| crystal | symmetry | case | expt. | theory | remark | result |
|---|---|---|---|---|---|---|
| SrCd2AgZn | Fmm2 | - | - | MACE-MPA-0 (machine-learned potential) | - | mean atomic volume 24.9 Å3/atom |
| Na2ZnSnTe4 | I-4, tetragonal | - | - | MACE-MPA-0 (machine-learned potential) | without LO-TO splitting | maximum zone-center phonon frequency (no LO-TO splitting) 174 cm⁻¹ |
| Cd5ZnS3Se3 | R3 | - | - | MACE-MPA-0 (machine-learned potential) | - | mean atomic volume 27.0 Å3/atom |
| Mg2ZnO3 | P3m1 | - | - | HSE06 | - | calculated direct gap E_g,dir 3.619 eV |
| ordered Sr0.5Ca0.5O2 | P2/c, monoclinic | - | - | BLYP+D3(BJ) | - | mean atomic volume 14.1 Å3/atom |
| NaAgS | P4/nmm, tetragonal | - | - | PBEsol | - | ΔE_f -0.60 eV per atom |
| Tl2Ga3P3S3 | Pm, monoclinic | - | - | r2SCAN | - | CBM effective mass 0.14 m_e |
| Mn2FeCo | Pmm2 | at 4 GPa | - | r2SCAN | - | mean atomic volume 10.0 Å3/atom |
| P2O2Te | I4/mmm | - | - | LDA (VWN) | - | density of electronic states g(E) within roughly 0.2 eV on either side of the Fermi level 0.265 states/eV per atom |
| Sc2O2Te | P-3m1, trigonal | - | - | WC | - | density of electronic states g(E) within roughly 0.2 eV on either side of the Fermi level 0.102 states/eV per atom |
| FrCsAgTlCl6 | F-43m, cubic | - | - | PBEsol+SOC | - | VRH shear modulus G 11.39 GPa; modulus of elasticity (Hill average) 30.62 GPa; single-crystal elastic constant C11 48.64 GPa; single-crystal elastic constant C12 24.72 GPa; single-crystal elastic constant C44 11.03 GPa; Hill-averaged Poisson ratio 0.344 |
| aluminium nitride | P4_2/mnm, tetragonal | - | AlN (F-43m): smallest direct gap 5.93 eV (film, spectroscopic ellipsometry) | LDA | - | calculated direct gap E_g,dir 3.976 eV |
| zinc carbodiimide | R-3m, rhombohedral | - | - | r2SCAN | - | one-third of the trace of the high-frequency dielectric tensor 4.488; n_∞ (orientational average) 2.119; birefringence Δn (n_e − n_o) 0.763 |
| ordered CdS0.75Te0.25 | Cmmm, orthorhombic | - | - | PBEsol | - | bulk modulus K 74 GPa |
| Ca2ZnAuN | P4/mmm | - | - | r2SCAN+rVV10 | - | mean atomic volume 18.6 Å3/atom |
| CuPt3 | Pmmm, orthorhombic | - | - | LDA | - | density of electronic states g(E) within roughly 0.2 eV on either side of the Fermi level 1.311 states/eV per atom; Fermi velocity averaged over the Fermi surface 2.795 10⁵ m/s |
| Mg3InN3 | P4/mmm, tetragonal | - | - | r2SCAN | without LO-TO splitting | maximum zone-center phonon frequency (no LO-TO splitting) 661 cm⁻¹ |
| Li2MgHfSe4 | P2/m, monoclinic | - | - | PBEsol | - | polycrystalline transverse sound velocity 2.365 km/s; θ_D from the mean sound velocity 288.2 K |
| BaBi2Te4 | R-3m, rhombohedral | - | - | rVV10 | - | softest optical mode frequency at q = 0 (negative if unstable) 25.61 cm⁻¹ |
| ScRhCu2 | P4/mmm, tetragonal | - | - | r2SCAN | - | density of electronic states g(E) within roughly 0.2 eV on either side of the Fermi level 0.188 states/eV per atom; direction-averaged Drude plasma frequency 3.434 eV; ab-plane unscreened plasma frequency 3.521 eV; intraband plasma energy for polarisation parallel to the c axis 3.252 eV; (ρλ)_avg over directions 26.84 10⁻¹⁶ Ω m²; ab-plane ρ × λ 25.29 10⁻¹⁶ Ω m² |
| CdLuAsS | R3m, rhombohedral | keeping the CdInAsS lattice | - | HSE06 | - | mean nearest-neighbour distance 2.551 Å; ⟨d⟩ from the Lu site to its 4 NNs 2.622 Å |
| Cs2Ag3H5 | C2/m, monoclinic | keeping the Cs2Na3H5 lattice | - | PBEsol | doubtful | one-third of the trace of the high-frequency dielectric tensor 6.338; n_∞ (orientational average) 2.518 |
| Ru3Rh | Pm-3m, cubic | - | - | PET-OMAD-S (machine-learned potential) | - | VRH shear modulus G 209.6 GPa; modulus of elasticity (Hill average) 513.0 GPa; maximum phonon frequency at Γ (simulation cell) 183.2 cm⁻¹; mixing energy relative to Rh and Ru in the Fm-3m structure 8.700 meV per atom; Hill-averaged Poisson ratio 0.224; longitudinal wave velocity of the polycrystalline aggregate 6.837 km/s |
| CsLiHgS2 | I-4m2, tetragonal | - | - | r2SCAN | - | mean atomic volume 26.0 Å3/atom |